Within hybrid DFT (HSE06), SnPtS (space group Pca21, #29) is found to have a calculated band gap of 1.02 eV.
Within hybrid DFT (HSE06), stannic selenide (SnSe2) (space group P21/c, #14) is found to have a calculated least direct gap of 2.33 eV and a calculated band gap with spin-orbit coupling of 2.24 eV. Experiment gives SnSe2 (P-3m1) a smallest direct gap of 1.62 eV (optical measurement) and a band gap of 1.31 eV (indirect absorption edge at 5-300 K).
CaSrBaSeO6 (space group F-43m, #216) was studied in DFT (r2SCAN), where its volume equals 13.3 Å³/atom.
TaMnLaSrO6 (space group Pc, #7) was studied in DFT (r2SCAN), where its lead of the lowest order, collinear or not, over parallel spins equals 9 meV per magnetic atom.
A (211) slab of Al12Li (space group I4/mmm, #139) was studied in DFT (r2SCAN), where its surface energy equals 0.85 J/m2.
La2N (space group R-3m, #166) was studied in r2SCAN+D4, where its shear modulus equals 17 GPa and its Young's modulus equals 45 GPa.
A (011) slab of SnTi7Ca32N32 (space group P1, #1) was studied in DFT (r2SCAN), where its surface energy equals 1.14 J/m2.
Within hybrid DFT (HSE06), BaGeSi (space group P213, #198) is found to have a calculated least direct gap of 0.45 eV.